Calculated properties

Crystal  Symmetry  Case  Method  Remark  Result  experimental value
CaZn₄Al₂  I4/mmm  Al-site Tl (TlAl), 1 in 8  DFT-r2SCAN  -  density of states within about 0.4 eV of the Fermi level 0.356 states/eV per atom  -
AgZnAlTe₃  P1  -  DFT-r2SCAN  -  electron effective mass 0.14 electron masses  -
RbNa₂H₃  Immm  -  DFT-HSE06  -  formation energy -0.20 eV per atom  -
Cu₆ZnO₈  Fm3̄m  -  GAM  -  volume 13.3 Å³ per atom  -
Ga₂TeS₄  C2/m  -  DFT (LDA)  doubtful: the cell and its end members may not have kept one structure  energy of mixing from Ga2Te5 and Ga2S5 in the C2/m structure -95.24 meV/atom  -
Ti₃Te  -  slab model of the (111) surface, about 7 Å thick, with Zr for the outermost Ti  DFT-PBEsol  -  density of states within about 0.2 eV of the Fermi level 1.047 states/eV per atom  -
Ta₂Ru₃Co₃  P4̄m2  Ta-site Zr (ZrTa) (next to 8 Co and 4 Ru), 1 in 8  DFT-HSE06  doubtful: it includes the strain energy of another functional's geometry  substitution energy 0.40 eV  -
Ba₅V₅O₁₄  P3̄m1  vanadium-site Ti (Ti(V)) (site 2 of 3), 1 in 5  AM05  doubtful: it includes the strain energy of another functional's geometry  substitution energy -1.57 eV  -
LaCoGe2  Cmcm  (001) surface, 12.6 Å film  DFT-HSE06  -  calculated band gap 0.00 eV  -
Ti3AsSe3  P63/m  (0001) surface, 8.8 Å film  DFT-PBEsol  -  density of states within about 0.2 eV of the Fermi level 1.036 states/eV per atom  -
orthorhombic MgSiN₂  -  Mg-site Re (ReMg), 12.5% Re  r²SCAN+D3(BJ)-ATM  -  net spin moment of the cell 1 μB  -
2H-SnS₂  -  Sn-site Bi (BiSn), 1 in 9  rMGGAC  doubtful  net spin moment of the cell 0.926 μB  -
Y₂Pd₄Ga₃Ge  P4̄m2  neutral antisite Pd on the Ga sublattice (PdGa) (5-fold site), 30-atom cell  HSEsol  -  density of states within about 0.4 eV of the Fermi level 0.413 states/eV per atom  -
Ge₂Si  P3̄m1  -  DFT-r2SCAN  -  volume 21.8 Å³ per atom  -
WAs₂  C2/m  W-site Pt (PtW), 16.7% Pt  mBEEF  -  density of states within about 0.4 eV of the Fermi level 0.409 states/eV per atom  -
Sn₃SbBi₃  P1̄  Sn-site Al (AlSn) (site 2 of 3), 16.7% Al  DFT-HSE06  -  density of states within about 0.4 eV of the Fermi level 0.431 states/eV per atom  -
LuSeO3Cl  Pnma  -  DFT-HSE06  -  lattice constant a 7.369 Å; lattice constant b 6.846 Å; lattice constant c 8.636 Å  a = 7.146, b = 6.818, c = 8.64 Å (on the paper's own axes)
RbKPb2As2  P3m1  neutral K vacancy, 24-atom cell, from the pure elements  DFT-PBEsol  -  formation energy 1.83 eV  -
HfTiPt₂Se₈  P2/m  neutral Se vacancy defect (VSe) (site 2 of 4), 24-atom cell, from the pure elements  MACE-MPA-0 (machine-learned potential)  doubtful: it includes the strain energy of another functional's geometry  formation energy 1.64 eV  -
Ta₂NbP  -  slab model of the (010) surface, about 14 Å thick (on the ordered crystal's own axes)  DFT-PBEsol  -  density of states within about 0.2 eV of the Fermi level 0.697 states/eV per atom  -
YScSe₂ (101̄0)  P3̄m1  9.9 Å film  DFT-r2SCAN  doubtful  density of states within about 0.2 eV of the Fermi level 0.664 states/eV per atom  -
MoPd12Sn3  P4/mmm  Pb substituting for Sn (site 1 of 2), 1 in 6  DFT-r2SCAN  -  substitution energy 0.77 eV  -
Ba2GeSe4  P21/m  S substituting for Se (site 2 of 3), 1 in 16  DFT-r2SCAN  -  substitution energy -0.10 eV  -
CsK₃Hf₄Te₈  R3m  -  BEEF-vdW  -  density of states within about 0.4 eV of the Fermi level 0.512 states/eV per atom; energy of mixing from KHfTe2 and CsHfTe2 in the R3m structure 7.730 meV/atom  -